Al₆Se₅S, nanosheet by HSE06@PBE -> calculated band gap 2.70 eV
CdZnTe₂ [P3m1, trigonal], (0001) biaxial strain, ε = +0.8% by PBE -> hole mass (harmonic mean over directions) 0.173 m_e, energy relative to the unstrained cell 0.692 meV/atom, mean in-plane stress, positive in tension 0.548 GPa
HfTi₂VSi₄ [Pmmm, orthorhombic] by PBE -> lowest optical phonon at the zone centre (negative if imaginary) -34.59 cm⁻¹
rocksalt MgO by PBEsol -> shear modulus (Hill average) 126.1 GPa, Young's modulus (Hill average) 299.2 GPa, elastic constant C11 297.4 GPa, elastic constant C12 90.04 GPa, elastic constant C44 143.7 GPa; vs expt.: shear modulus = 130.3 GPa (rock salt, single crystal, 300 K, Brillouin light scattering with XRD), Young's modulus = 310 GPa (ceramic, typical value), C11 = 299 GPa (rock salt, single crystal, 300 K, rectangular parallelepiped resonance), C12 = 92 GPa (single crystal), C44 = 155 GPa (periclase, single crystal, 298 K, adiabatic)